With PET-OMAD-S (machine-learned potential), we obtain for ordered Si1.5Ge1.5N4 in Cc a longitudinal wave velocity of the polycrystalline aggregate of 8.787 km/s, a transverse acoustic velocity vT in polycrystalline form of 4.907 km/s and a Debye temperature (elastic) of 722.1 K.
Calculations on Sn2Zn3Te5 in I-4m2 with r2SCAN+D3(BJ) yield a hole effective mass mh* harmonically averaged over directions of 0.343 mₑ.
With optB88-vdW, we obtain for BiSbTe2Br2 in Pm (remark: without LO-TO splitting) a top zone-centre optical mode of 169 cm^-1.
Calculations on Ge3Ga3Sb3SeS2 in P31m (under uniaxial strain of -2% in the [11-20] direction) with rVV10 (remark: without LO-TO splitting) yield a top zone-centre optical mode of 272 cm^-1.
With MS0, we obtain for LuSi2 in I41/amd a mean atomic volume of 18.0 Å^3/atom. Experimentally, LuSi2 (P6/mmm) has a volume of 16.31 Å³/atom (diffraction).
With HSE06 hybrid DFT, we obtain for SrPbO2 in Pmmn (with the lattice vectors of SrSnO2) a theoretical lowest direct band-gap energy E_dir of 2.136 eV.
Calculations on NiCo2Pd in P4mm with r2SCAN meta-GGA yield a longitudinal wave velocity of the polycrystalline aggregate of 5.755 km/s, a transverse acoustic velocity vT in polycrystalline form of 3.033 km/s and a Debye temperature (elastic) of 442.9 K.
Calculations on BaMgAu in P-6m2 with HSE06 hybrid DFT yield a DOS within ~0.2 eV of EF of 0.559 states/eV per atom and a mean Fermi speed of 5.811 10⁵ m/s.
Calculations on Hf2N2S in P63/mmc with HISS yield a theoretical lowest direct band-gap energy E_dir of 3.422 eV.
Calculations on SrZn2P2 in P-3m1 (at 12 GPa) with DFT-LDA (remark: doubtful) yield an electron effective mass m* of 0.33 mₑ.
With PET-OMat-S (machine-learned potential), we obtain for Pd4GeSi in P4mm (remark: without LO-TO splitting) a top zone-centre optical mode of 389 cm^-1.
Calculations on MgAg3 in P63/mmc with DFT (PBEsol) yield a DOS within ~0.2 eV of EF of 0.265 states/eV per atom.
With HSE06 hybrid DFT, we obtain for Rb2TlCO3F in P21/m a mean atomic volume of 19.9 Å^3/atom.
Calculations on Sr2MnO3 in Immm (under uniaxial strain of -0.5% in the [010] direction) with r2SCAN meta-GGA yield a total magnetic moment per atom of 0.58 μB/atom.
Calculations on TlGaCl6 in R-3 with r2SCAN meta-GGA yield an average high-frequency dielectric constant of 4.779 and a directionally averaged long-wavelength refractive index of 2.186.
Calculations on SiP in R3m (under uniaxial strain of +3% in the [1-100] direction) with rev-vdW-DF2 yield an avg. transverse strain εT of -0.855 %.
With r2SCAN+rVV10, we obtain for Rb2CrF4 in I4/mmm a mean atomic volume of 17.2 Å^3/atom.
Calculations on Bi2Te2O7 in C2/m (under uniaxial strain of -1% in the [100] direction) with r2SCAN meta-GGA yield a lowest zone-center optical phonon frequency (negative if imaginary) of -64.28 cm^-1, an average high-frequency dielectric constant of 4.695 and a directionally averaged long-wavelength refractive index of 2.167.
Calculations on tetragonal AgInS2 (-1.5% (001) biaxial strain) with PBEsol on HSE06 bands+SOC yield a direction-averaged μe at 300 K of 505.7 cm²/(V s), an average in-plane electron mobility at 300 K (strain plane) of 505.9 cm²/(V s), a mobility of electrons along the normal to the strained plane at T = 300 K of 505.4 cm²/(V s), a direction-averaged hole drift mobility at 300 K of 32.90 cm²/(V s), an average μh in the strain plane at 300 K of 29.02 cm²/(V s) and a hole mobility perpendicular to the strained plane at 300 K of 40.65 cm²/(V s). Experiment gives AgInS2 (I-42d) an electron mobility of 150 cm²/(V s) (single crystal, 4e+15 carriers per cm³, n-type, annealed under S or Se deficiency).
With DFT (PBEsol), we obtain for Zr2HfN in Immm a theoretical Eg of 0.00 eV.
With PET-OMat-S (machine-learned potential), we obtain for Ru6ZnSi in P4/mmm a Hill-averaged shear modulus GH of 71.51 GPa, a Hill-averaged Young's modulus of 195.5 GPa, an elastic stiffness constant C11 of 302.7 GPa, an elastic stiffness constant C12 of 248.2 GPa, an elastic stiffness constant C13 of 187.4 GPa and an elastic stiffness constant C33 of 350.6 GPa.
Calculations on SiTe2 in Ibam (at 6 GPa) with r2SCAN+D4 yield a mean atomic volume of 26.8 Å^3/atom.
With r2SCAN meta-GGA, we obtain for Ba2Cu2HfSe3S2 in C2/m a volumetric mass density of 6.102 g/cm³, an average nearest-neighbor distance of 2.549 Å, a length of lattice vector a of 13.91 Å, a cell parameter along the b axis of 4.031 Å, a unit-cell edge length c of 9.478 Å and a β (conventional cell) of 115.5 degrees.
Calculations on ZrTi2O6 in Cm (at 10 GPa) with r2SCAN meta-GGA yield a static dielectric constant ε0 of 30.0.
Calculations on AlFBrI in R3m with HSE06+D3 yield a lowest zone-center optical phonon frequency (negative if imaginary) of -185.6 cm^-1.
Calculations on KHBr2 in R-3m (on the lattice of KHCl2) with HSE06 hybrid DFT yield a lowest zone-center optical phonon frequency (negative if imaginary) of 73.07 cm^-1.
Calculations on MgZr3N in Pmmm with GAM yield a DOS within ~0.2 eV of EF of 0.566 states/eV per atom.
Calculations on Nb2TiSiC4 in P3m1 (+2.4% uniaxial strain along [11-20], other dimensions held) with r2SCAN meta-GGA yield a DOS within ~0.2 eV of EF of 0.429 states/eV per atom, an E(ε) − E(0) of 6.488 meV atom⁻¹ and a uniaxial stress (+ tensile, − compressive) of 6.532 GPa.
Calculations on InNbO4 in C2/m with HISS yield a theoretical lowest direct band-gap energy E_dir of 6.201 eV.
Calculations on ordered Ga0.8Al0.2As0.6Sb0.4 in R3m with DFT (PBEsol) yield a lowest zone-center optical phonon frequency (negative if imaginary) of 35.98 cm^-1.
Calculations on NiAgIn4 in P4/mmm (at 6 GPa) with DFT (PBEsol) yield a mean atomic volume of 19.8 Å^3/atom.
With rVV10, we obtain for L1₂-ordered Pt3Ag (under uniaxial strain of +1.6% in the [001] direction) a lowest zone-center optical phonon frequency (negative if imaginary) of 109.9 cm^-1.